vdW-DF2 gives the (110) face of AgCu9 (space group #123) (7.3 Å film) a work function of 4.95 eV. optB88-vdW gives a neutral niobium self-interstitial in Hf2NbS10Zr2 (space group #164) (45-atom cell) a density of states within about 0.4 eV of the Fermi level of 0.363 states/eV per atom. PBEsol predicts that the (010) face of Ag2SeSiTe2 (space group #36) (3.7 Å film) has a surface energy of 0.23 J/m². r²SCAN gives a two-dimensional crystal of CrInS3 an ionization potential of 6.56 eV. PET-OMat-S (machine-learned potential) gives Al3EuZn (space group #22) a shear modulus (Hill average) of 35.23 GPa, a Young's modulus (Hill average) of 88.07 GPa, a Poisson's ratio (Hill average) of 0.250, a longitudinal speed of sound in a polycrystal of 4.705 km/s, a transverse speed of sound in a polycrystal of 2.717 km/s and an elastic Debye temperature of 326.8 K. HSE06 predicts that the (010) surface of BaTiO3 (space group C2/c) (10.8 Å film) has a mean distance to the nearest neighbour of 1.941 Å, a distance between the film's outermost nuclei of 10.07 Å and a shortest distance between two atoms of 1.707 Å. PBEsol predicts that the (100) face of tin(II) sulfide (space group #87) (16.6 Å film) has a calculated band gap of 1.03 eV. Experimentally, bulk SnS (orthorhombic (GeS-type, Pnma)) has a band gap of 1.16 eV (single crystal, 20 K, x-polarised optical absorption). HSE06 gives a neutral titanium vacancy in GeSi2Ti3Zr3 (space group #157) (27-atom cell) a density of states within about 0.4 eV of the Fermi level of 0.560 states/eV per atom. HSEsol+SOC predicts that a two-dimensional crystal of Br2Sr2Te (space group #166) (3 layers) has an ionization potential of 6.16 eV. LDA gives the (111) surface of CaTl3 (space group Pm-3m) (5.5 Å film) (remark: doubtful) a work function of 3.91 eV. HSE06 gives Ag3RbSe2 (space group #164) a calculated band gap of 2.71 eV. HSE06 gives the (11-20) face of N4NbZr3 (space group #166) (4.8 Å film) a work function of 3.06 eV. PBEsol+D3(BJ) gives the (110) face of ordered Mg0.5Zn0.5S (space group #122) (9.8 Å film) (remark: doubtful: it includes the strain energy of another functional's geometry) a surface energy of 0.81 J/m². PBEsol gives MgAl2Se4 (space group I-42m) a mean electronic relative permittivity of 5.756, a long-wavelength refractive index (mean over directions) of 2.399 and a birefringence (extraordinary less ordinary index) of -0.088. r²SCAN+SOC predicts that neutral zirconium on the hafnium site in Hf3NZr (space group #221) (35-atom cell, from the pure elements) (remark: doubtful: it includes the strain energy of another functional's geometry) has a defect formation energy of -0.05 eV. HSEsol predicts that a (110) slab of CuInMgTi (about 11 Å thick, with Ga for the outermost In) has a calculated band gap of 0.00 eV.